Relaxed structures from a DFT study of Cu on Zr's site in HfZrO4 (Cmmm)

They can include metastable forms and reference structures, such as a clean host or a free molecule. Learned potentials proposed many of the starting structures, and made any amorphous part.

A periodic cell (CuHf12O48Zr11, charge -3), relaxed in r2SCAN with forces of up to 0.20 eV/Å left:
72
Lattice="6.855 -6.8707 0 -6.855 -6.8707 0 0 0 -9.7154" pbc="T T T"
Hf -3.433 -10.247 -9.68
Hf -0.036 -6.878 -9.714
Hf -3.433 -3.506 -9.682
O -0.038 -12.414 -8.096
Zr -0.001 -10.311 -8.096
O -3.463 -9.027 -8.097
O 3.426 -8.985 -8.096
O 0.027 -8.209 -8.096
Zr 3.413 -6.878 -8.096
Cu -3.743 -6.837 -8.098
O 0.027 -5.547 -8.096
O 3.427 -4.77 -8.096
O -3.468 -4.73 -8.097
Zr -0.002 -3.446 -8.096
O -0.034 -1.341 -8.096
O -1.345 -10.294 -6.477
O 1.331 -10.325 -6.472
Hf -3.433 -10.247 -6.513
Hf -6.84 -6.878 -6.476
Hf -0.036 -6.878 -6.479
O 2.093 -6.877 -6.471
O 4.758 -6.879 -6.478
Hf -3.433 -3.507 -6.511
O -1.345 -3.461 -6.478
O 1.332 -3.433 -6.471
O -4.874 -6.876 -6.34
O -1.977 -6.877 -6.309
Zr -0.009 -10.311 -4.857
O 3.422 -8.99 -4.86
Zr -3.422 -6.879 -4.932
Zr 3.427 -6.878 -4.86
O 3.425 -4.766 -4.856
Zr -0.008 -3.445 -4.857
O -0.062 -12.412 -4.844
O -3.437 -9.005 -4.843
O 0.06 -8.217 -4.842
O 0.059 -5.539 -4.841
O -3.436 -4.749 -4.842
O -0.06 -1.345 -4.846
O -1.352 -10.291 -3.238
O 1.336 -10.335 -3.239
Hf 3.418 -10.296 -3.238
Hf -6.823 -6.878 -3.238
O -4.8 -6.877 -3.239
O -2.062 -6.879 -3.237
Hf -0.028 -6.878 -3.238
O 2.082 -6.879 -3.239
O 4.77 -6.881 -3.238
O -1.352 -3.461 -3.238
Hf 3.418 -3.461 -3.238
O 1.336 -3.421 -3.239
O -0.061 -12.411 -1.632
Zr -0.008 -10.311 -1.62
O -3.437 -9.005 -1.634
O 3.42 -8.99 -1.617
O 0.06 -8.217 -1.635
Zr 3.426 -6.878 -1.616
O 0.06 -5.539 -1.637
O 3.422 -4.766 -1.621
O -3.436 -4.75 -1.635
Zr -0.007 -3.446 -1.62
O -0.059 -1.345 -1.63
Zr -3.422 -6.879 -1.544
O -1.977 -6.877 -0.169
O -4.875 -6.877 -0.135
O -1.345 -10.295 -0.001
O 1.331 -10.325 -0.005
Hf -6.84 -6.879 0
O 2.092 -6.876 -0.005
O 4.757 -6.879 0
O -1.345 -3.461 0
O 1.332 -3.434 -0.005

A periodic cell (CuHf12O48Zr11, charge -1, atomic moments summing to 1.9 μB), relaxed in r2SCAN with forces of up to 0.13 eV/Å left:
72
Lattice="6.855 -6.8707 0 -6.855 -6.8707 0 0 0 -9.7154" pbc="T T T"
Hf -3.426 -10.245 -9.703
Hf -6.812 -6.872 -9.705
O -4.764 -6.872 -9.685
O -2.086 -6.871 -9.688
Hf -0.038 -6.872 -9.706
O 2.078 -6.872 -9.713
O 4.78 -6.872 -9.714
Hf -3.426 -3.499 -9.703
O -0.016 -12.414 -8.099
Zr 0.002 -10.307 -8.1
O 3.429 -9.015 -8.1
O -3.426 -8.936 -8.1
O 0.019 -8.201 -8.1
Cu -3.425 -6.871 -8.101
Zr 3.429 -6.872 -8.1
O 0.02 -5.543 -8.1
O -3.426 -4.809 -8.1
O 3.429 -4.73 -8.1
Zr 0.002 -3.437 -8.1
O -0.016 -1.33 -8.1
O -1.341 -10.301 -6.479
O 1.345 -10.315 -6.479
Hf -3.425 -10.245 -6.497
Hf -6.813 -6.872 -6.494
O -4.767 -6.872 -6.51
O -2.088 -6.872 -6.515
Hf -0.04 -6.872 -6.494
O 2.077 -6.872 -6.486
O 4.78 -6.872 -6.486
Hf -3.425 -3.499 -6.497
O -1.341 -3.444 -6.479
O 1.345 -3.429 -6.478
O 0.012 -12.419 -4.864
Zr 0.001 -10.308 -4.863
O 3.43 -8.991 -4.876
O -0.011 -8.195 -4.865
Zr -3.426 -6.872 -4.915
Zr 3.429 -6.872 -4.872
O -0.01 -5.549 -4.864
O 3.429 -4.754 -4.875
Zr 0.001 -3.437 -4.863
O 0.013 -1.325 -4.864
O -3.426 -8.984 -4.845
O -3.426 -4.76 -4.845
O -1.343 -10.32 -3.241
O 1.346 -10.295 -3.242
Hf 3.429 -10.283 -3.242
Hf -6.83 -6.872 -3.241
O -4.77 -6.872 -3.242
O -2.082 -6.872 -3.241
Hf -0.022 -6.872 -3.242
O 2.079 -6.873 -3.242
O 4.779 -6.872 -3.242
Hf 3.429 -3.46 -3.242
O -1.343 -3.424 -3.241
O 1.346 -3.449 -3.242
O 0.013 -12.42 -1.619
Zr 0.002 -10.307 -1.62
O -3.426 -8.984 -1.639
O 3.429 -8.991 -1.608
O -0.01 -8.195 -1.619
Zr -3.425 -6.872 -1.569
Zr 3.429 -6.872 -1.612
O -0.009 -5.549 -1.619
O -3.426 -4.76 -1.639
O 3.428 -4.754 -1.609
Zr 0.002 -3.437 -1.621
O 0.014 -1.324 -1.619
O -1.341 -10.301 -0.005
O 1.345 -10.315 -0.005
O -1.341 -3.444 -0.005
O 1.344 -3.43 -0.005

A periodic cell (CuHf12O48Zr11, charge +1), relaxed in r2SCAN with forces of up to 0.18 eV/Å left:
72
Lattice="6.855 -6.8707 0 -6.855 -6.8707 0 0 0 -9.7154" pbc="T T T"
Hf -3.427 -10.269 -9.696
O -1.345 -10.317 -9.71
O 1.345 -10.306 -9.71
Hf -6.837 -6.88 -9.682
Hf -0.019 -6.88 -9.687
O 2.068 -6.881 -9.702
O 4.79 -6.879 -9.702
Hf -3.427 -3.481 -9.699
O -1.345 -3.438 -9.709
O 1.345 -3.441 -9.709
O -4.707 -6.887 -9.575
O -2.129 -6.884 -9.614
O -0.011 -12.423 -8.088
Zr -0.001 -10.315 -8.088
O 3.429 -9.011 -8.086
O -3.426 -8.943 -8.08
O 0.009 -8.206 -8.089
Cu -3.427 -6.897 -8.091
Zr 3.426 -6.882 -8.086
O 0.012 -5.552 -8.092
O -3.431 -4.808 -8.093
O 3.425 -4.738 -8.087
Zr 0 -3.445 -8.088
O -0.013 -1.334 -8.084
O -4.731 -6.876 -6.565
O -2.146 -6.877 -6.6
Hf -3.428 -10.277 -6.473
O -1.345 -10.32 -6.465
O 1.344 -10.31 -6.466
Hf -6.835 -6.877 -6.489
Hf -0.023 -6.877 -6.495
O 2.063 -6.878 -6.474
O 4.783 -6.876 -6.473
Hf -3.428 -3.493 -6.48
O -1.346 -3.442 -6.468
O 1.344 -3.446 -6.465
O 0.047 -12.43 -4.859
Zr -0.001 -10.311 -4.851
O 3.428 -8.995 -4.863
O -0.056 -8.192 -4.864
Zr -3.429 -6.881 -4.892
Zr 3.426 -6.882 -4.853
O -0.058 -5.563 -4.866
O 3.427 -4.763 -4.86
Zr -0.003 -3.442 -4.852
O 0.042 -1.325 -4.858
O -3.424 -8.981 -4.836
O -3.426 -4.776 -4.839
O -1.346 -10.344 -3.227
O 1.346 -10.286 -3.232
Hf 3.427 -10.296 -3.23
Hf -6.833 -6.877 -3.227
O -4.758 -6.88 -3.234
O -2.1 -6.877 -3.229
Hf -0.026 -6.877 -3.233
O 2.068 -6.878 -3.228
O 4.784 -6.876 -3.229
O 1.345 -3.47 -3.232
Hf 3.427 -3.462 -3.227
O -1.346 -3.416 -3.227
O 0.058 -12.435 -1.593
Zr 0.001 -10.314 -1.607
O -3.43 -8.981 -1.621
O 3.428 -8.993 -1.6
O -0.047 -8.196 -1.603
Zr -3.429 -6.877 -1.575
Zr 3.426 -6.877 -1.606
O -0.046 -5.561 -1.6
O -3.431 -4.774 -1.619
O 3.423 -4.761 -1.594
Zr 0.001 -3.442 -1.607
O 0.053 -1.322 -1.597

A periodic cell (CuHf12O48Zr11, charge +3), relaxed in r2SCAN with forces of up to 0.25 eV/Å left:
72
Lattice="6.855 -6.8707 0 -6.855 -6.8707 0 0 0 -9.7154" pbc="T T T"
O -1.379 -10.251 -9.684
O 4.734 -6.858 -9.703
Hf 6.687 -6.876 -9.688
Hf 0.017 -6.838 -9.678
O -1.349 -3.416 -9.713
O -2.1 -6.764 -9.577
O -4.573 -7.31 -9.375
O -4.049 -8.398 -8.677
O 0.051 -12.409 -8.142
Zr 0.019 -10.274 -8.091
O 3.416 -9.018 -8.074
O 0.06 -8.168 -8.088
Zr 3.365 -6.901 -8.066
O 0.042 -5.524 -8.079
O -3.442 -4.815 -8.104
O 3.418 -4.665 -8.1
Zr -0.006 -3.418 -8.085
O -0.05 -1.304 -8.088
Cu -3.333 -6.671 -8.046
O -2.131 -6.885 -6.619
O -4.696 -6.777 -6.578
Hf 0.027 -13.701 -6.512
O -1.388 -10.271 -6.503
O 1.343 -10.303 -6.457
Hf 0.028 -6.848 -6.491
O 4.792 -6.817 -6.501
O -1.347 -3.441 -6.47
O 1.38 -3.399 -6.482
O 2.107 -6.845 -6.438
Hf -3.43 -3.483 -6.445
Hf 3.421 -3.643 -6.32
O 0.055 -12.405 -4.857
Zr -0.016 -10.278 -4.855
O -3.422 -9.019 -4.894
O -0.051 -8.163 -4.879
Zr -3.451 -6.907 -4.922
O -0.018 -5.535 -4.867
Zr -0.005 -3.413 -4.856
O 0.081 -1.282 -4.88
O 3.451 -9.036 -4.845
Zr 3.523 -6.976 -4.839
O -3.42 -4.805 -4.846
O 3.442 -4.821 -4.791
O -2.059 -6.879 -3.273
O 2.105 -6.918 -3.255
Hf 0.044 -6.846 -3.254
Hf -3.435 -10.262 -3.228
O -1.352 -10.32 -3.226
O 1.336 -10.27 -3.232
O -4.696 -6.896 -3.213
O 4.823 -6.907 -3.205
Hf -6.778 -6.847 -3.22
Hf -3.441 -3.505 -3.227
O -1.355 -3.418 -3.233
O 1.346 -3.43 -3.236
Zr -3.231 -6.891 -1.683
O 0.092 -12.425 -1.559
Zr -0.002 -10.292 -1.605
O -3.408 -8.98 -1.63
O 3.431 -9.02 -1.619
O -0.083 -8.159 -1.593
Zr 3.403 -6.935 -1.644
O -0.033 -5.538 -1.615
O -3.477 -4.82 -1.578
O 3.426 -4.775 -1.642
Zr -0.016 -3.419 -1.619
O 0.088 -1.297 -1.573
Hf 3.427 -3.546 -0.106
O 1.348 -10.269 -0.001
O 2.088 -6.854 -0.003
O 1.357 -3.456 -0.002
Hf -3.425 -3.438 -0.009

A periodic cell (CuHf12O48Zr11, charge -2, atomic moments summing to 1 μB), relaxed in r2SCAN with forces of up to 0.11 eV/Å left:
72
Lattice="6.855 -6.8707 0 -6.855 -6.8707 0 0 0 -9.7154" pbc="T T T"
Hf -3.441 -10.258 -9.686
O -1.353 -10.312 -9.714
O -2.114 -6.876 -9.657
Hf -0.078 -6.877 -9.691
O 2.052 -6.877 -9.71
Hf -3.441 -3.497 -9.686
O -1.353 -3.446 -9.714
O -0.028 -12.418 -8.105
Zr -0.009 -10.313 -8.096
O -3.434 -9.017 -8.097
O 3.418 -8.991 -8.096
O 0.004 -8.206 -8.086
Cu -3.443 -6.877 -8.107
Zr 3.418 -6.877 -8.096
O 0.005 -5.548 -8.086
O 3.417 -4.764 -8.096
O -3.435 -4.738 -8.096
Zr -0.01 -3.442 -8.096
O -0.027 -1.336 -8.106
Hf -3.433 -10.257 -6.507
O -1.346 -10.308 -6.468
O 1.333 -10.314 -6.479
Hf -6.796 -6.877 -6.501
O -4.759 -6.876 -6.545
Hf -0.033 -6.877 -6.466
O 2.09 -6.877 -6.473
O 4.784 -6.878 -6.48
Hf -3.434 -3.498 -6.507
O -1.346 -3.448 -6.469
O 1.333 -3.44 -6.479
O -2.013 -6.878 -6.36
O 0.013 -12.424 -4.87
Zr 0.002 -10.31 -4.859
O 3.422 -8.991 -4.86
Zr -3.43 -6.878 -4.929
Zr 3.432 -6.878 -4.866
O 3.422 -4.764 -4.859
Zr 0.001 -3.445 -4.859
O 0.014 -1.331 -4.871
O -3.456 -8.996 -4.846
O 0.03 -8.211 -4.838
O 0.03 -5.544 -4.838
O -3.456 -4.759 -4.845
O -1.353 -10.313 -3.248
O 1.334 -10.31 -3.228
Hf 3.417 -10.293 -3.238
Hf -6.835 -6.877 -3.247
O -4.792 -6.878 -3.23
O -2.084 -6.877 -3.245
Hf -0.039 -6.877 -3.229
O 2.066 -6.878 -3.237
O 4.769 -6.878 -3.239
Hf 3.417 -3.462 -3.238
O -1.353 -3.44 -3.248
O 1.334 -3.444 -3.228
O -0.044 -12.415 -1.638
Zr -0.02 -10.315 -1.617
O -3.423 -8.996 -1.631
O 3.416 -8.99 -1.617
O -0.03 -8.202 -1.606
Zr -3.448 -6.877 -1.551
Zr 3.402 -6.878 -1.61
O -0.029 -5.552 -1.607
O -3.423 -4.759 -1.632
O 3.415 -4.765 -1.618
Zr -0.021 -3.439 -1.617
O -0.044 -1.34 -1.637
O -4.857 -6.877 -0.102
O 1.326 -10.317 -0.008
Hf -6.839 -6.877 -0.009
O 4.748 -6.877 -0.005
O 1.326 -3.437 -0.008

A periodic cell (CuHf12O48Zr11, atomic moments summing to 2.8 μB), relaxed in r2SCAN with forces of up to 0.16 eV/Å left:
72
Lattice="6.855 -6.8707 0 -6.855 -6.8707 0 0 0 -9.7154" pbc="T T T"
Hf -3.425 -10.249 -9.704
Hf -6.818 -6.872 -9.705
O -4.763 -6.872 -9.679
O -2.088 -6.872 -9.682
Hf -0.032 -6.872 -9.705
O 2.077 -6.872 -9.714
Hf -3.426 -3.495 -9.704
O -0.015 -12.414 -8.099
Zr 0.002 -10.307 -8.1
O 3.429 -9.014 -8.1
O -3.426 -8.928 -8.1
O 0.018 -8.201 -8.1
Cu -3.425 -6.871 -8.101
Zr 3.429 -6.872 -8.1
O 0.019 -5.543 -8.1
O -3.426 -4.816 -8.1
O 3.429 -4.731 -8.1
Zr 0.002 -3.437 -8.1
O -0.015 -1.33 -8.099
O -1.343 -10.299 -6.478
O 1.346 -10.316 -6.479
Hf -3.426 -10.249 -6.496
Hf -6.82 -6.872 -6.495
O -4.764 -6.872 -6.517
O -2.089 -6.872 -6.521
Hf -0.034 -6.872 -6.495
O 2.076 -6.872 -6.484
O 4.781 -6.872 -6.486
Hf -3.426 -3.495 -6.496
O -1.343 -3.446 -6.478
O 1.346 -3.428 -6.479
O 0.016 -12.419 -4.865
Zr 0.002 -10.307 -4.863
O 3.429 -8.991 -4.876
O -0.013 -8.195 -4.865
Zr -3.424 -6.872 -4.912
Zr 3.428 -6.872 -4.872
O -0.013 -5.55 -4.865
O 3.429 -4.753 -4.875
Zr 0.002 -3.438 -4.863
O 0.016 -1.325 -4.865
O -3.426 -8.981 -4.846
O -3.427 -4.764 -4.846
O -1.344 -10.32 -3.241
O 1.347 -10.294 -3.242
Hf 3.429 -10.284 -3.242
Hf -6.833 -6.872 -3.242
O -4.77 -6.872 -3.242
O -2.082 -6.872 -3.242
Hf -0.019 -6.872 -3.242
O 2.078 -6.872 -3.241
O 4.781 -6.872 -3.243
Hf 3.429 -3.46 -3.242
O -1.344 -3.424 -3.241
O 1.347 -3.449 -3.242
O 0.016 -12.42 -1.619
Zr 0.002 -10.308 -1.62
O -3.425 -8.981 -1.638
O 3.429 -8.991 -1.608
O -0.013 -8.195 -1.618
Zr -3.428 -6.872 -1.572
Zr 3.43 -6.872 -1.613
O -0.012 -5.549 -1.619
O -3.425 -4.764 -1.638
O 3.429 -4.754 -1.608
Zr 0.001 -3.436 -1.62
O 0.016 -1.324 -1.619
O -1.343 -10.3 -0.005
O 1.347 -10.317 -0.006
O 4.782 -6.872 0
O -1.343 -3.445 -0.005
O 1.346 -3.427 -0.006

A periodic cell (CuHf12O48Zr11, charge +2, atomic moments summing to 1 μB), relaxed in r2SCAN with forces of up to 0.77 eV/Å left:
72
Lattice="6.855 -6.8707 0 -6.855 -6.8707 0 0 0 -9.7154" pbc="T T T"
O -1.376 -10.253 -9.687
O 1.348 -10.278 -9.71
O 4.733 -6.857 -9.701
Hf 6.69 -6.879 -9.675
O -2.071 -6.782 -9.672
Hf -0.014 -6.848 -9.701
Hf -3.423 -3.445 -9.709
O -4.575 -7.308 -9.396
O -4.027 -8.419 -8.699
O 0.037 -12.407 -8.13
Zr 0.018 -10.279 -8.087
O 3.411 -8.998 -8.075
O 0.049 -8.174 -8.094
Zr 3.353 -6.891 -8.065
O 0.039 -5.526 -8.087
O -3.417 -4.786 -8.097
O 3.416 -4.654 -8.104
Zr -0.006 -3.425 -8.082
O -0.048 -1.314 -8.081
Cu -3.308 -6.663 -8.044
O -2.104 -6.879 -6.585
O -1.391 -10.279 -6.502
O 1.34 -10.308 -6.457
Hf -6.807 -6.838 -6.484
O -4.751 -6.809 -6.519
Hf -0.001 -6.846 -6.486
O 4.78 -6.818 -6.503
Hf -3.431 -3.487 -6.458
O -1.345 -3.433 -6.469
O 1.378 -3.403 -6.478
O 2.102 -6.838 -6.435
Hf 3.418 -3.647 -6.31
Zr -3.47 -6.898 -4.951
Zr -0.016 -10.29 -4.853
O -3.419 -9.024 -4.896
O -0.033 -8.178 -4.881
O 0.001 -5.527 -4.865
Zr -0.011 -3.409 -4.851
O 0.036 -1.29 -4.854
O 0.012 -12.406 -4.835
O 3.446 -9.031 -4.844
Zr 3.531 -6.978 -4.842
O -3.416 -4.793 -4.846
O 3.441 -4.822 -4.78
O -2.046 -6.882 -3.289
Hf 0.051 -6.855 -3.265
O 2.112 -6.913 -3.261
Hf -3.432 -10.252 -3.226
O -1.351 -10.311 -3.22
O 1.337 -10.283 -3.236
O -4.705 -6.888 -3.221
O 4.816 -6.9 -3.194
Hf -6.778 -6.85 -3.211
Hf -3.441 -3.498 -3.227
O -1.356 -3.426 -3.227
O 1.35 -3.418 -3.237
Zr -3.212 -6.883 -1.686
Zr 0.009 -10.283 -1.608
O -3.412 -8.978 -1.635
O 3.432 -9.014 -1.614
O -0.034 -8.168 -1.616
Zr 3.391 -6.934 -1.64
O 0.001 -5.54 -1.636
O -3.478 -4.808 -1.581
O 3.425 -4.767 -1.644
Zr -0.011 -3.432 -1.624
O 0.076 -1.305 -1.563
O 0.081 -12.422 -1.548
Hf 3.428 -3.53 -0.107
O 2.087 -6.844 -0.004
O 1.357 -3.457 -0.002
O -1.343 -3.416 0

A periodic cell (CuHf12O48Zr11, charge -3), relaxed in r2SCAN with forces of up to 0.15 eV/Å left:
72
Lattice="6.855 -6.8707 0 -6.855 -6.8707 0 0 0 -9.7154" pbc="T T T"
Hf -3.42 -10.253 -9.679
Hf -3.419 -3.528 -9.683
O -0.021 -12.429 -8.102
Zr 0.009 -10.328 -8.104
O -3.433 -9.028 -8.098
O 3.442 -9.001 -8.102
O 0.041 -8.224 -8.101
Cu -3.553 -6.909 -8.082
Zr 3.437 -6.889 -8.103
O 0.042 -5.561 -8.103
O 3.441 -4.781 -8.105
O -3.434 -4.748 -8.101
Zr 0.009 -3.458 -8.104
O -0.02 -1.355 -8.102
Hf -3.418 -10.256 -6.518
O -1.329 -10.309 -6.481
O 1.346 -10.338 -6.48
Hf -6.812 -6.891 -6.486
Hf -0.026 -6.892 -6.483
O 2.105 -6.89 -6.483
O 4.777 -6.891 -6.483
Hf -3.419 -3.527 -6.522
O -1.329 -3.474 -6.481
O 1.347 -3.443 -6.481
O -4.857 -6.892 -6.341
O -1.969 -6.891 -6.324
O -0.048 -12.424 -4.85
Zr 0.011 -10.326 -4.863
O 3.438 -9.003 -4.865
Zr -3.414 -6.89 -4.94
Zr 3.437 -6.891 -4.871
O 3.438 -4.777 -4.867
Zr 0.011 -3.458 -4.864
O -3.421 -9.021 -4.849
O 0.074 -8.231 -4.847
O 0.073 -5.552 -4.848
O -3.421 -4.763 -4.85
O -0.048 -1.358 -4.85
O -1.335 -10.305 -3.244
O 1.353 -10.35 -3.244
Hf -6.81 -6.891 -3.245
O -4.783 -6.89 -3.244
O -2.049 -6.892 -3.241
Hf -0.018 -6.891 -3.245
O 2.098 -6.89 -3.245
O 4.783 -6.891 -3.245
O -1.334 -3.477 -3.244
Hf 3.436 -3.478 -3.242
Hf -3.418 -3.436 -3.245
O 1.352 -3.435 -3.245
O -0.048 -12.425 -1.638
Zr 0.01 -10.326 -1.625
O -3.422 -9.02 -1.642
O 3.436 -9.005 -1.625
O 0.077 -8.231 -1.643
Zr 3.44 -6.891 -1.62
O 0.077 -5.554 -1.641
O -3.42 -4.762 -1.64
O 3.437 -4.777 -1.622
Zr 0.01 -3.459 -1.625
O -0.045 -1.359 -1.639
Zr -3.414 -6.889 -1.541
O -1.967 -6.894 -0.164
O -4.853 -6.891 -0.136
O -1.33 -10.306 -0.009
O 1.348 -10.339 -0.009
Hf -6.81 -6.892 -0.008
Hf -0.023 -6.893 -0.004
O 2.105 -6.894 -0.007
O 4.777 -6.893 -0.007
O -1.329 -3.474 -0.009
O 1.347 -3.441 -0.009

A periodic cell (CuHf12O48Zr11, charge -3), relaxed in r2SCAN with forces of up to 0.31 eV/Å left:
72
Lattice="6.855 -6.8707 0 -6.855 -6.8707 0 0 0 -9.7154" pbc="T T T"
Hf -3.424 -10.228 -9.675
Hf -3.427 -3.476 -9.681
O -0.029 -12.41 -8.096
Zr 0.001 -10.31 -8.096
O -3.392 -9.037 -8.095
O 3.417 -8.959 -8.097
O 0.043 -8.202 -8.096
Zr 3.442 -6.857 -8.097
Cu -2.863 -6.647 -8.072
O 0.049 -5.537 -8.095
O 3.417 -4.763 -8.096
O -3.402 -4.693 -8.097
Zr 0.007 -3.433 -8.096
O -0.028 -1.329 -8.096
O -1.334 -10.297 -6.475
O 1.341 -10.321 -6.474
Hf -3.424 -10.229 -6.516
Hf -6.82 -6.871 -6.478
Hf -0.005 -6.876 -6.468
O 2.094 -6.871 -6.475
O 4.762 -6.868 -6.475
Hf -3.427 -3.476 -6.513
O -1.335 -3.444 -6.479
O 1.341 -3.412 -6.472
O -4.891 -6.868 -6.287
O -1.973 -6.891 -6.309
Zr -0.002 -10.311 -4.858
O 3.432 -8.979 -4.856
Zr -3.45 -6.87 -4.927
Zr 3.429 -6.861 -4.861
O 3.432 -4.758 -4.855
O -3.418 -4.733 -4.852
Zr -0.002 -3.431 -4.859
O -0.076 -12.402 -4.839
O -3.425 -8.999 -4.842
O 0.066 -8.21 -4.841
O 0.062 -5.532 -4.845
O -0.076 -1.339 -4.839
O -1.342 -10.276 -3.239
O 1.347 -10.335 -3.239
Hf 3.431 -10.292 -3.239
Hf -6.836 -6.871 -3.239
O -4.801 -6.866 -3.236
O -2.062 -6.864 -3.236
Hf -0.038 -6.868 -3.239
O 2.083 -6.868 -3.239
O 4.765 -6.869 -3.238
O -1.342 -3.463 -3.238
Hf 3.429 -3.452 -3.238
O 1.344 -3.408 -3.239
O -0.077 -12.402 -1.639
Zr -0.002 -10.311 -1.621
O -3.422 -8.998 -1.633
O 3.429 -8.979 -1.622
O 0.061 -8.209 -1.634
Zr 3.426 -6.861 -1.617
O 0.062 -5.532 -1.631
O 3.429 -4.757 -1.621
O -3.418 -4.732 -1.626
Zr -0.001 -3.432 -1.619
O -0.076 -1.339 -1.638
Zr -3.445 -6.869 -1.542
O -4.892 -6.866 -0.19
O -1.979 -6.878 -0.151
O -1.333 -10.296 -0.002
O 1.341 -10.321 -0.004
Hf -6.821 -6.871 0.001
Hf -0.01 -6.875 -0.007
O 2.092 -6.87 -0.002
O 4.76 -6.868 -0.004
O -1.335 -3.444 0.001
O 1.342 -3.412 -0.005

A periodic cell (CuHf12O48Zr11, charge -3), relaxed in r2SCAN with forces of up to 0.17 eV/Å left:
72
Lattice="6.855 -6.8707 0 -6.855 -6.8707 0 0 0 -9.7154" pbc="T T T"
Hf -3.425 -10.237 -9.684
Hf -3.425 -3.507 -9.684
O -0.029 -12.411 -8.099
Zr 0.002 -10.307 -8.1
O -3.426 -9.007 -8.1
O 3.429 -8.984 -8.1
O 0.032 -8.203 -8.101
Cu -3.424 -6.872 -8.102
Zr 3.429 -6.872 -8.1
O 0.032 -5.541 -8.1
O 3.429 -4.76 -8.099
O -3.426 -4.737 -8.1
Zr 0.002 -3.437 -8.1
O -0.029 -1.333 -8.099
O -1.337 -10.292 -6.479
O 1.34 -10.323 -6.478
Hf -3.426 -10.237 -6.515
Hf -6.825 -6.872 -6.481
Hf -0.028 -6.872 -6.482
O 2.094 -6.872 -6.48
O 4.764 -6.872 -6.48
Hf -3.426 -3.507 -6.515
O -1.337 -3.452 -6.479
O 1.34 -3.421 -6.478
O -4.872 -6.872 -6.331
O -1.983 -6.872 -6.338
Zr 0 -10.308 -4.86
O 3.431 -8.985 -4.865
Zr -3.425 -6.872 -4.936
Zr 3.429 -6.872 -4.866
O 3.43 -4.759 -4.865
Zr 0 -3.437 -4.86
O -0.061 -12.405 -4.846
O -3.425 -8.999 -4.844
O 0.061 -8.209 -4.848
O 0.061 -5.535 -4.848
O -3.425 -4.745 -4.845
O -0.061 -1.339 -4.846
O -1.343 -10.284 -3.241
O 1.346 -10.331 -3.244
Hf 3.429 -10.286 -3.242
Hf -6.824 -6.872 -3.241
O -4.793 -6.872 -3.243
O -2.059 -6.872 -3.24
Hf -0.028 -6.872 -3.242
O 2.086 -6.872 -3.242
O 4.771 -6.872 -3.24
O -1.343 -3.46 -3.241
Hf 3.429 -3.459 -3.241
O 1.346 -3.414 -3.243
O -0.058 -12.405 -1.636
Zr 0.003 -10.307 -1.624
O -3.427 -8.999 -1.639
O 3.428 -8.985 -1.619
O 0.063 -8.209 -1.638
Zr 3.429 -6.872 -1.617
O 0.063 -5.535 -1.638
O 3.428 -4.759 -1.619
O -3.427 -4.745 -1.639
Zr 0.003 -3.437 -1.624
O -0.058 -1.339 -1.636
Zr -3.427 -6.872 -1.548
O -1.98 -6.872 -0.152
O -4.869 -6.872 -0.146
O -1.337 -10.291 -0.006
O 1.341 -10.323 -0.006
Hf -6.824 -6.872 -0.002
Hf -0.026 -6.872 -0.003
O 2.094 -6.872 -0.004
O 4.763 -6.872 -0.004
O -1.337 -3.453 -0.006
O 1.341 -3.421 -0.005
